Calculated properties

GeIrO₄ (Cmmm) / HSE06 / computed smallest direct gap: 1.11 eV / density: 9.12 g/cm3 / energy relative to the most stable decomposition products: 71 meV atom⁻¹
K₂MgZnAs₂ (Ibam), start: r²SCAN / GW (G₀W₀@r²SCAN) / computed band gap Eg: 1.98 eV
KLaTiO₄ (P4/nmm), (0 0 1)-oriented surface / r²SCAN / ionisation energy: 3.97 eV
AgO (P21/c), start: HSE06 / GW (G₀W₀@HSE06) / computed band gap Eg: 0.98 eV [measured: band gap 0.7 eV (monoclinic)]
MgFe2Rh4Hg2H (I4/mmm) / r²SCAN / E_f: -0.22 eV/atom
NaCuZnSiS₄ (I-4) / r²SCAN / shear modulus G: 20 GPa / Young's modulus of elasticity: 55 GPa
CdS2 (Pbca) / r²SCAN+rVV10 / V/N: 21.2 Å3/atom
Cu4Hf3O8 (R-3m), (10-14) surface / r²SCAN (remark: may be polar) / γ_surf: 1.13 J/m^2
Ba₂Sr₃O(O₂)₄ (C2/m) / r²SCAN / E_f: -2.19 eV/atom
boron thiophosphate (BPS₄) (P2₁) / G0W0 with the Bethe-Salpeter equation (from r²SCAN) (remark: estimated for the indirect exciton, with the direct one at 3.80 eV) / computed optical gap E_opt from G_0W_0 plus the Bethe-Salpeter equation: 3.69 eV [measured: BPS4 (alloy, Ibam): band gap 3.3 eV (UV-vis-NIR spectroscopy)]
CdAl₄O₇ (C2/c) / r²SCAN / density: 3.78 g/cm3 / energy relative to the most stable decomposition products: 20 meV atom⁻¹ / energy of cohesion: 5.89 eV/atom
Cd₁₅SnGe₈Si₈P₃₂ (P-4) / r²SCANh / computed energy gap including spin-orbit interaction: 0.51 eV / density: 4.27 g/cm3 / energy relative to the most stable decomposition products: 27 meV atom⁻¹
Cd2Zn2PSeSBr (P21) / HSE06 / computed smallest direct gap: 2.24 eV
Ca₂Hg₃CdO₆ (P-3m1) / HSE06 / computed smallest direct gap: 2.77 eV
Y₃SnSe₂ (P-3m1) / r²SCAN / computed band gap Eg: 0.00 eV
LiVO₂(OH)₂ (C2), (1 0 1)-oriented surface / r²SCAN+rVV10 / ionisation energy: 7.44 eV
NbNF (P4/mmm) / r²SCAN+rVV10 / computed band gap Eg: 0.00 eV
Ga(OH)₂F (P-1), (1 1 -1)-oriented surface, against: InP / HSE06, as a correction to r²SCAN+rVV10 (remark: about 0.5 eV less on a face of like energy) / HSE06-calculated ionization energy (IE): 10.13 eV / depth of the HSE06 conduction band minimum below the vacuum level: 4.21 eV
β-molybdenum monoboride / r²SCAN / net magnetization: 0.00 μB per atom
nickel monophosphide (NiP) (P6₃/mmc) / r²SCAN / density: 6.05 g/cm3 / energy relative to the most stable decomposition products: 64 meV atom⁻¹ / energy of cohesion: 4.44 eV/atom / N(EF): 0.34 per eV per atom
Th₂Rh₁₂As₇ (P-3), (10-10)-oriented surface / r²SCAN / γ_surf: 1.35 J/m^2
HfZr₂N₃ (I4/mmm) / GGA-PBEsol / net magnetization: 0.00 μB per atom
brannerite-type magnesium metavanadate, (1 1 1)-oriented surface / r²SCAN+rVV10 / γ_surf: 0.95 J/m^2
Fe6CuAlC (F-43m) / r²SCAN / compression modulus: 163 GPa
Zr16Si4C5N15 (P3m1), (10-11) surface / r²SCAN / γ_surf: 2.33 J/m^2
lead uranate (PbUO₄) (Pbcm) / r²SCAN / shear modulus G: 34 GPa / Young's modulus of elasticity: 90 GPa
BaNbCN (P4/nmm) / r²SCAN / compression modulus: 93 GPa
Ag4CdAl3 (P3m1) / r²SCAN / E_f: -0.01 eV/atom
BaOs2B2 (Fddd) / r²SCAN / E_f: -0.12 eV/atom
Y₃Ni₂RhSb₃ (P3m1), (01-12)-oriented surface, no spin / r²SCAN / γ_surf: 1.20 J/m^2
Pd₂Ir₃Te₉ (Cmcm) / r²SCAN / density: 9.32 g/cm3 / energy relative to the most stable decomposition products: 126 meV atom⁻¹ / energy of cohesion: 3.79 eV/atom / N(EF): 0.52 per eV per atom
BaSrC₃ (P-1) / r²SCAN+rVV10 / density: 4.64 g/cm3 / energy relative to the most stable decomposition products: 14 meV atom⁻¹ / energy of cohesion: 5.62 eV/atom